DFT results

MgH$_{4}$ZnO$_{4}$ (space group No. 10), -1.2% biaxial strain in the (100) plane by PBE+D3(BJ) -> static dielectric constant 8.4
monoclinic KO$_{3}$Cl (space group No. 11), +2.25% shear strain between [100] and [010] by RPBE -> static dielectric constant 6.9 [experimental value: unstrained KO3Cl (P21/m): static permittivity = 5.1 (293 K)]
SnO2 (space group Fd-3m) by PBE -> static dielectric constant 7.5 [experimental value: SnO2 (cassiterite, P42/mnm): static permittivity = 14 (natural mineral grains)]
wurtzite AlN (space group P63mc), +2% biaxial strain in the (0001) plane, other dimensions held by PBE -> static dielectric constant 9.3 [experimental value: unstrained AlN (wurtzite, P63mc): static permittivity = 8.8]
Al$_{2}$PAs (space group No. 156) by r2SCAN -> static dielectric constant 9.9
K$_{2}$ClBr (space group No. 166), +1% biaxial strain in the (0001) plane, other dimensions held by PBEsol -> static dielectric constant 5.5
wurtzite CdTe by PBEsol (remark: doubtful) -> static dielectric constant 11.6 [experimental value: CdTe (F-43m): static permittivity = 10.6 (297 K, from infrared measurement)]
rock-salt NaBr, -1.2% biaxial strain in the (001) plane by PBE+D3(BJ) -> static dielectric constant 5.9 [experimental value: unstrained NaBr (Fm-3m): static permittivity = 5.99 (bulk)]
vacancy-ordered double perovskite Cs2SnCl6 (space group Fm-3m), on the lattice of Tl2SnCl6 by PBE -> static dielectric constant 5.5
tetragonal BaC$_{2}$ by PBEsol -> static dielectric constant 12.1
anatase-type ZrO$_{2}$, -1.5% uniaxial strain along [001] by PBEsol -> static dielectric constant 15.9 [experimental value: unstrained ZrO2 (phase not stated): static permittivity = 25 (approximate value)]
AlIn$_{2}$P$_{2}$As (space group No. 8), -1% uniaxial strain along [010] by PBEsol (remark: doubtful) -> static dielectric constant 13.8
LaOCl (space group No. 129), on the lattice of YOCl by PBE -> static dielectric constant 11.7 [experimental value: LaOCl (P4/nmm): static permittivity = 10.8 (nanostructure, along c)]
ZnMgO$_{2}$ (space group No. 156), +1.5% biaxial strain in the (0001) plane, other dimensions held by LDA -> static dielectric constant 7.7
Zn$_{3}$CdS$_{4}$ (space group No. 6), -2.4% biaxial strain in the (100) plane by PBEsol -> static dielectric constant 8.9
Al4P3As (space group Amm2), on the lattice of Ga4P3As by PBE -> static dielectric constant 10.7
wurtzite MgO (space group No. 186), +5.4% shear strain between [1-100] and [0001] by r2SCAN+D4 -> static dielectric constant 5.7 [experimental value: unstrained MgO (Fm-3m): static permittivity = 9.8 (at 10 GHz)]
KAlSiO4 (space group P31c), -3% biaxial strain in the (0001) plane by PBEsol -> static dielectric constant 5.7
CeSrO$_{3}$ (space group No. 156), +0.8% biaxial strain in the (0001) plane by PBE -> static dielectric constant 30.5
GaAlInScN$_{4}$ (space group No. 10) by PBEsol (remark: doubtful) -> static dielectric constant 44.7
TiSiN$_{2}$O (space group No. 4) by PBE -> static dielectric constant 9.2
AlGaSc$_{2}$N$_{4}$ (space group No. 160), at 9 GPa by PBE -> static dielectric constant 39.7
PbTi2GeO6 (space group P4mm) by PBEsol -> static dielectric constant 76.5
MgO$_{2}$ (space group No. 205), +0.5% biaxial strain in the (110) plane by LDA -> static dielectric constant 6.2